r²SCAN gives the (311) surface of Mn3Ge (Pm-3m) (4.3 Å film) (remark: doubtful: this method may have relaxed the cell to another structure than the given one) a work function of 4.01 eV. PBEsol gives Pb replacing In (PbIn) (site 4 of 4) in AuAgIn (P3m1) (1 in 16) a density of states within about 0.4 eV of the Fermi level of 0.297 states/eV per atom. PBEsol predicts that the (100) surface of perovskite lanthanum vanadite (Pnma) (11.0 Å film) (remark: not the ground state) has a surface energy of 1.30 J/m2. PBEsol gives a neutral Al-on-Zn antisite (AlZn) in Zn₂CrAl₃O₈ (R-3m) (28-atom cell) a calculated gap between filled and empty levels of 0.000 eV. r²SCAN predicts that P replacing O (PO) (next to 1 Sn) in Sr₄MnSnO₈ (P4/mmm) (1 in 16) (remark: not the ground state; doubtful) has a density of states within about 0.4 eV of the Fermi level of 0.151 states/eV per atom and a spin polarisation near the Fermi level of 55.55 %. HSE06 gives the (11-20) surface of CaMgAu2 (R-3m) (9.3 Å film) a calculated band gap of 0.00 eV. r²SCAN gives the (010) surface of Hg₃S₂Se (Cmc2₁) (3.6 Å film) an ionization potential of 5.54 eV. B1WC gives Ag replacing Zn (AgZn) (site 2 of 2) in MgZn₂O₃ (P-3m1) (1 in 16) a calculated widest gap near the Fermi level of 1.025 eV, a calculated gap between filled and empty levels of 0.000 eV, a net spin moment of the cell of 1 μB and a largest spin moment on one atom of 0.356 μB. In experiments on MgZn2O3 (alloy, P63mc), the band gap is 3.99 eV (film, optical transmission). HISS+SOC gives the (101) surface of Cs₂SeF₄Cl₂ (I4/m) (5.8 Å film) a calculated smallest direct gap of 4.466 eV. PBEsol+D3(BJ) predicts that Cu2Al2SeTe3 (C2) (remark: doubtful: it includes the strain energy of another functional's geometry) has a formation energy of -0.24 eV/atom. HISS gives the (100) surface of PbHg₄Se₅ (Imm2) (8.8 Å film) an electron affinity of 3.98 eV. HSE06 predicts that a (100) surface slab of Mg₄Pt₂Ga₃ (about 14 Å thick (on the ordered crystal's own axes)) has a work function of 3.06 eV.